Compound; Space group; Case; Theory; Remark; Computed smallest direct gap [eV]; experiment
HfSSe; P3m1; two-dimensional (2D) nanosheet, 2 layers; PBE0@PBE; doubtful: the k-mesh, or the interpolation on it, may be too coarse; 3.214; -
Mg3P2(111) surface; Pn-3m; 7.0 Å film; r2SCAN meta-GGA; -; 1.818; bulk Mg3P2 (Ia-3): band gap = 1.6 eV (approximate value)
WMoSe4; Pmmn; two-dimensional (2D) nanosheet, 2 layers; DFT-LDA; -; 1.297; bulk WMoSe4 (alloy, P63/mmc): smallest direct gap = 1.56 eV (optical absorption at room temperature)
LaSH(100) surface; P4/nmm; 12.2 Å film; revPBE+D3(BJ); -; 0.805; -
wurtzite ZnS(11-20) surface; P63mc; 5.7 Å film; GGA-PBEsol; -; 2.794; bulk ZnS (2H, P63mc): band gap = 3.91 eV (2 K, gap at Gamma)
GaAlAs2(110) surface; Pmn21; 10.8 Å film; GLLB-SC; -; 1.839; -
MgGeN2(11-20) surface; P3m1; 12.8 Å film; GGA-PBEsol; -; 0.685; MgGeN2 (Pna21): band gap = 4.28 eV (film, optical transmittance)
AlInO3; P63/mmc; (10-10) surface, 5.7 Å film; HSE06@PBE; -; 3.157; -
AlTaO4(110) surface; I41md; 6.9 Å film; LAK; -; 4.057; -
CdHgSTe; P3m1; -; HSE06 hybrid DFT; -; 0.394; -
hexagonal-diamond Ge; P63/mmc; (10-11) surface, 17.1 Å film, hydrogen-capped; GGA-PBE; -; 0.330; -
K2PtH4(100) surface; I4/mmm; 11.3 Å film; HSE06@PBE; -; 3.819; -
Hf2S3Se; Cm; -; PBE0@PBE; -; 2.423; -
GeSiO4; C2221; (110) surface, 10.0 Å film; PBE0@PBE; -; 6.607; -
Mg2Ge3O8; C2/m; (100) surface, 9.7 Å film; PBE+D3(BJ); -; 3.426; -
Zn4S3Se; P3m1; -; GGA-PBEsol; -; 1.593; -
rhombohedral GeTe; -; -; HSE06@PBE; -; 0.723; -
SiGe; Amm2; -; GGA-PBE; -; 0.571; -
NaSrAs(10-10) surface; P-62m; 6.7 Å film; PBE0@PBE; -; 1.536; -
BN; P-6m2; two-dimensional (2D) nanosheet, 2 layers; HSE06 hybrid DFT; -; 5.924; BN (hexagonal (layered), P63/mmc): smallest direct gap = 6.42 eV (film, 300 K, photocurrent excitation spectroscopy)
Y3C2I; P-3m1; -; HSEsol; doubtful: the step to a band edge, which was taken from another method's bands, may not hold here; 1.013; -
KY2AgO4; C2/m; -; HSE06@PBE; -; 4.158; -
CdMgO2; R-3m; (10-10) surface, 4.5 Å film; HSE03; -; 0.215; -
chalcopyrite CdGeAs2; I-42d; (110) surface, 6.3 Å film; DFT-LDA; -; 0.507; bulk CdGeAs2 (I-42d): band gap = 0.53 eV
Ga2S3; R-3; (11-20) surface, 12.4 Å film; GGA-PBEsol; doubtful: the cells may differ in a second way, such as a distortion that only some of them made, so their differences needn't come from the stated change; 1.665; bulk Ga2S3 (Cc): band gap = 2.8 eV
Ca2OsH6(111) surface; Fm-3m; 8.3 Å film; PBE0@PBE; -; 4.590; -
Y2Sc3N5(010) surface; Immm; 9.4 Å film; GGA-PBE; -; 0.198; -
In3Al2GaN6(010) surface; Cm; 14.9 Å film; PBE0@PBE; -; 2.423; -
wurtzite AlAs(10-10) surface; P63mc; 14.0 Å film; HSE03; -; 2.162; bulk AlAs (F-43m): smallest direct gap = 3.0 eV (300 K)
In2GaSb2As; Cm; (010) surface, 9.0 Å film; HSE06+D3(BJ); -; 1.390; -
diamond (C); -; (110) slab, 5.0 Å film, hydrogen-capped; r2SCAN meta-GGA; -; 2.774; bulk C (diamond, Fd-3m): smallest direct gap = 7.4 eV (298 K)
SnSi2Ge3(010) surface; Imm2; 18.0 Å film, hydrogen-capped; HSE06@PBE; -; 1.060; -